Simulation summary

MACE-MPA-0 (machine-learned potential) gives Sn3PbGe4Si4 [P1, triclinic] a ΔE_f of 0.11 eV/atom. PBEsol predicts that PtNi4 [I4/m] (-1.5% uniaxial strain along [110]) has a minimum optical phonon frequency ω_min at the Γ point (imaginary modes negative) of 161.2 cm-1. r²SCAN gives GaAl3PN2As [Pm, monoclinic] a theoretical density of 3.846 g/cc, an average nearest-neighbor distance of 2.045 Å, a unit cell dimension a of 5.706 Å, a length of lattice vector b of 3.527 Å, a c of 6.105 Å and a lattice parameter β (conventional cell) of 90.29 °. Measurements on PdGa (P213) find a volume of 14.68 Å³/atom (295 K, diffraction). AM05 predicts that PdGa [Pm-3m, cubic] has a mean atomic volume of 14.3 Å3/atom. OFR2 gives VPt [Pm-3m, cubic] a computed band gap of 0.00 eV. PBEsol predicts that Ca6S5Se [C2/m, monoclinic] (-3% uniaxial strain along [100]) has a mean atomic volume of 22.5 Å3/atom. r²SCAN predicts that SrRh2B2N [I4/mmm] (at 2.5 GPa) has a volume change of -1.291 %. PBEsol gives Ra2MgCaSe4 [P2/m, monoclinic] a static dielectric constant ε_0 of 17.6. PBEsol predicts that Pd6GeSi2 [P-62m, hexagonal] has a minimum optical phonon frequency ω_min at the Γ point (imaginary modes negative) of 40.50 cm-1, a 300 K lattice-scattering resistivity in the basal plane of 27.02 uOhm cm, a ρ_c (phonon-limited, 300 K) of 17.17 uOhm cm, an electron-phonon coupling parameter of 0.361 and an average distance an electron travels between collisions at 300 K of 8.463 nm. CHGNet 0.3.0 (machine-learned potential) predicts that FeTe [P63/mmc, hexagonal] (on the lattice of PdTe) (remark: without LO-TO splitting) has a highest-frequency Γ mode without LO–TO splitting of 108 cm-1. HSE06 predicts that ordered Cd0.25Zn0.75O [R3m, rhombohedral] (at 3 GPa) (remark: without LO-TO splitting) has a highest-frequency Γ mode without LO–TO splitting of 601 cm-1. PBEsol predicts that ZnGeO3 [Amm2, orthorhombic] has a ΔE_f of -1.57 eV/atom. As measured, CaC2 (P-1) has a volume of 16.32 Å³/atom (diffraction). HSE06 predicts that CaC2-III has a mean atomic volume of 16.2 Å3/atom. MACE-MPA-0 (machine-learned potential) predicts that Cs2Na2OIBr [I4mm, tetragonal] has a mean atomic volume of 33.8 Å3/atom. In the lab, unstrained AgAlS2 (I-42d) shows a band gap of 3.13 eV (single crystal, room-temperature gap). HSE06 gives AgAlS2 [P3m1, trigonal] (+1.5% biaxial strain in the (0001) plane) a computed minimum direct band gap of 3.013 eV. PBEsol predicts that HgMg2SSe2 [P3m1, trigonal] has an elastic Debye temperature θ_D of 203.5 K. HSE06 predicts that Mg3Sc4Rh [P4/mmm, tetragonal] (remark: doubtful) has an electron spin polarization in an energy window around E_F of 17.10 %. r2SCAN+SOC gives ZrHf2CuN [P4/mmm] a mean atomic volume of 16.7 Å3/atom. r²SCAN gives RuPd [R-3m] (remark: doubtful) a bulk resistivity at room temperature of 16.8 uOhm cm. PBEsol predicts that Al6PAs5 [C222, orthorhombic] (+1.5% biaxial strain in the (001) plane) has a computed band gap of 1.17 eV. r2SCAN+D3(BJ)-ATM gives K2TlInO4 [P2/m, monoclinic] (remark: doubtful) a reciprocal of the direction-averaged inverse hole effective mass of 1.367 m_e. BEEF-vdW gives HfCuAg [I4mm, tetragonal] a ΔE_f of 0.00 eV/atom. PBEsol predicts that BaGa2Te4 [P4/nbm, tetragonal] has an incompressibility of 24 GPa. PBEsol predicts that ZrTiGe2O8 [C222] has a ΔE_f of -2.44 eV/atom.